Simulation summary

La<sub>2</sub>Au<sub>3</sub>InGa<sub>4</sub> intermetallic [#115] by r2SCAN → occupation n_5s per In atom 1.0, band center ε_5s − E<sub>F</sub> of occupied In states -6.29 eV, occupation n_5p per In atom 2.1, band center ε_5p − E<sub>F</sub> of occupied In states -3.66 eV, occupation n_4s per Ga atom 1.2, band center ε_4s − E<sub>F</sub> of occupied Ga states -6.58 eV
Ni<sub>4</sub>Rh intermetallic [#87] by r2SCAN → occupation n_3d per Ni atom 8.8, band center ε_3d − E<sub>F</sub> of occupied Ni states -2.31 eV, occupation n_4d per Rh atom 8.4, band center ε_4d − E<sub>F</sub> of occupied Rh states -3.18 eV
C<sub>14</sub>H<sub>19</sub>NO [#7] by r²SCAN+rVV10 → occupation n_2p per N atom 3.8, barycentre of the filled part of the N 2p band referenced to the valence band edge E<sub>v</sub> -4.06 eV
LaBS<sub>3</sub> [#11] by HSE06 → calculated band-gap energy 2.2 eV [experiment: LaBS3 (Pna21): band gap 3.18 eV]